With vdW-DF-cx, we obtain for ZnSiN₂ (zinc silicon nitride) (P3m1) (+1.5% biaxial strain in the (0001) plane) a mean atomic volume of 10.9 Å^3/atom. Calculations on CuAlTe2 (I-42d) (-1.2% uniaxial strain along [110]) with SevenNet-l3i5 (machine-learned potential) yield a mean atomic volume of 27.8 Å^3/atom. With MACE-MPA-0 (machine-learned potential), we obtain for orthorhombic tridymite (silica) (C222₁) (+0.5% uniaxial strain along [100]) a mean atomic volume of 15.9 Å^3/atom. Measurements on unstrained SiO2 (C2221) find a volume of 15.08 Å³/atom (diffraction). With DFT-PBE, we obtain for Ru₄NbMoTi₂ (Pmmm) (-1.2% biaxial strain in the (100) plane) a mean atomic volume of 14.8 Å^3/atom. Calculations on ordered W₀.₂₅Mo₀.₇₅S₂ (Pmm2) (+1% biaxial strain in the (010) plane) with r2SCAN+rVV10 yield a mean atomic volume of 18.4 Å^3/atom. Calculations on Nb₂CN (Pmc2₁) (at 4.5 GPa) with optB88-vdW yield a mean atomic volume of 13.6 Å^3/atom. With SevenNet-l3i5 (machine-learned potential), we obtain for ordered PtGe₀.₂₅Si₀.₇₅ (Pm) (-3.6% biaxial strain in the (100) plane) a mean atomic volume of 15.6 Å^3/atom. Calculations on Ga₃Er (Pm3̄m) with MACE-MPA-0 (machine-learned potential) yield a mean atomic volume of 19.2 Å^3/atom. When it is measured, the volume is 18.67 Å³/atom (diffraction). Calculations on ordered AlP₀.₂₅As₀.₅Sb₀.₂₅ (Amm2) with GFN1-xTB (tight binding) yield a mean atomic volume of 22.4 Å^3/atom. With DFT-PBE, we obtain for AlRbSiO₄ (P6₃) a mean atomic volume of 15.7 Å^3/atom. With PBE+D3(BJ), we obtain for ordered W₀.₅Mo₀.₅Se₂ (C2/m) a mean atomic volume of 19.8 Å^3/atom. With GFN1-xTB (tight binding), we obtain for ordered Si₀.₅Ge₀.₅ (Amm2) (-1.2% biaxial strain in the (100) plane) a mean atomic volume of 22.8 Å^3/atom. With DFT-PBEsol, we obtain for HgCs₂F₄ (I4/mmm) (at 2 GPa) a mean atomic volume of 21.0 Å^3/atom. With DFT-PBE, we obtain for FeWTa₂B₃ (Cmcm) a mean atomic volume of 10.9 Å^3/atom. Calculations on Cu₃Ca₂O₄Cl₂ (I4/mmm) with DFT (LDA) yield a mean atomic volume of 14.8 Å^3/atom. With PBE+D3(BJ), we obtain for Se (C2/m) (at 1.5 GPa) a mean atomic volume of 21.6 Å^3/atom. When Se (P21/c) at ambient pressure is measured, the volume is 30.28 Å³/atom (diffraction).